First-principles data

Ti2VW intermetallic in Fm-3m, no. 225 | HSE (remark: without LO-TO splitting) | ω_max(Γ) 268 1/cm
As4CdMgSi2 in I-4, no. 82, uniaxial strain ∥ [110]: +2.4%, transverse dimensions constant | r²SCAN (remark: without LO-TO splitting) | ω_max(Γ) 383 1/cm
CSi5 in P3m1, no. 156, cell parameters taken from Ge5C | PET-OMat-S (machine-learned potential) (remark: without LO-TO splitting) | ω_max(Γ) 636 1/cm
NbRhCo2 intermetallic in P4/mmm, no. 123 | PET-OMAD-S (machine-learned potential) (remark: without LO-TO splitting) | ω_max(Γ) 240 1/cm
yttrium manganese gallium carbide YMn2Ga2C in P4/mmm, no. 123, ε_[100] = -2%, uniaxial | MACE-MPA-0 (machine-learned potential) (remark: without LO-TO splitting) | ω_max(Γ) 521 1/cm
strontium arsenide Sr3As2 in P-3m1, no. 164 | vdW-DF3-opt2 (remark: without LO-TO splitting) | ω_max(Γ) 161 1/cm
Pb4SSe2Te in C2/m, no. 12 | optB88-vdW (remark: without LO-TO splitting) | ω_max(Γ) 163 1/cm
TaW3 intermetallic in Immm, no. 71, biaxially strained by -2% in the (001) plane | HSE (remark: without LO-TO splitting) | ω_max(Γ) 237 1/cm
As2Ga3In3Sb4 in Pmm2, no. 25 | GGA-PBEsol (remark: without LO-TO splitting) | ω_max(Γ) 223 1/cm
lithium palladium hydride Li2PdH4 in I4/mmm, no. 139 | GGA-PBEsol (remark: without LO-TO splitting) | ω_max(Γ) 1896 1/cm
ScRh2Ni intermetallic in P4/mmm, no. 123 | BEEF-vdW (remark: without LO-TO splitting) | ω_max(Γ) 247 1/cm
CHf6NO in P312, no. 149, ε_[1-100] = -4.5%, uniaxial | r²SCAN (remark: without LO-TO splitting) | ω_max(Γ) 624 1/cm
CuAl2-type In2Cu in I4/mcm | vdW-DF-C09 (remark: without LO-TO splitting) | ω_max(Γ) 180 1/cm
NiCu2In4 intermetallic in R-3m, no. 166 | GGA-PBEsol (remark: without LO-TO splitting) | ω_max(Γ) 244 1/cm
BaZrTe3 in Cmmm | HSE (remark: without LO-TO splitting) | ω_max(Γ) 196 1/cm
As2In5P2Sb in R3m, no. 160 | GFN1-xTB (tight binding) (remark: without LO-TO splitting) | ω_max(Γ) 336 1/cm
As4CdGa2Si in I-42m, no. 121 | MACE-MPA-0 (machine-learned potential) (remark: without LO-TO splitting) | ω_max(Γ) 344 1/cm
beryllium gallium aluminum selenide BeGaAlSe4 in I-4, no. 82 | GGA-PBEsol (remark: without LO-TO splitting) | ω_max(Γ) 491 1/cm
Pb3CGe2 in I-4m2 | HSE12s (remark: without LO-TO splitting) | ω_max(Γ) 424 1/cm
L21 MnRh2Ti, cell parameters taken from MnRh2Ga | SevenNet-0 (machine-learned potential) (remark: without LO-TO splitting) | ω_max(Γ) 192 1/cm
magnesium cadmium zinc oxide Mg2CdZnO4 in I-42m, no. 121, biaxially strained by +0.8% in the (001) plane | r²SCAN (remark: without LO-TO splitting) | ω_max(Γ) 527 1/cm
copper aluminum germanide CuAl6Ge2 in P-62m, no. 189 | PET-OMAD-S (machine-learned potential) (remark: without LO-TO splitting) | ω_max(Γ) 302 1/cm
Mo4W5 intermetallic in P-3m1, no. 164 | GGA-PBEsol (remark: without LO-TO splitting) | ω_max(Γ) 255 1/cm
zinc scandium indium oxide Zn2Sc3InO8 in R-3m, no. 166 | r2SCAN+D3(BJ)-ATM (remark: without LO-TO splitting) | ω_max(Γ) 630 1/cm
Mn2C in Pnnm | r²SCAN (remark: without LO-TO splitting) | ω_max(Γ) 677 1/cm
Pb2S2SeSn2Te in Pm, no. 6, ε_[100] = -1.2%, uniaxial | r2SCAN+rVV10 (remark: without LO-TO splitting) | ω_max(Γ) 267 1/cm
wurtzite BP in P63mc, -1.6% uniaxial strain along [11-20] | GGA-PBEsol (remark: without LO-TO splitting) | ω_max(Γ) 826 1/cm [experiment: unstrained BP (zinc blende, F-43m): highest zone-centre phonon = 794 cm⁻¹ (300 K, Raman scattering)]
ordered Mg0.5Zn0.5O in P4/mmm, no. 123, ε_[110] = -3%, uniaxial | GGA-PBEsol (remark: without LO-TO splitting) | ω_max(Γ) 492 1/cm
S3Se3Sn2Zr in P3m1, no. 156 | r2SCAN+D3(BJ) (remark: without LO-TO splitting) | ω_max(Γ) 332 1/cm
Ge2SSe2Te in P3m1, no. 156 | LDA (remark: without LO-TO splitting) | ω_max(Γ) 336 1/cm
CsHO in Cmc2_1, no. 36, +3% equibiaxial strain in (001), other strain components zero | GGA-PBEsol (remark: without LO-TO splitting) | ω_max(Γ) 3376 1/cm
calcium copper oxide Ca2CuO3 in Immm, no. 71, ε_[001] = +1.5%, uniaxial | PET-MAD-S 1.6 (machine-learned potential) (remark: without LO-TO splitting) | ω_max(Γ) 673 1/cm [experiment: unstrained Ca2CuO3 (Immm): highest zone-centre phonon = 670 cm⁻¹ (powder, FTIR transmission)]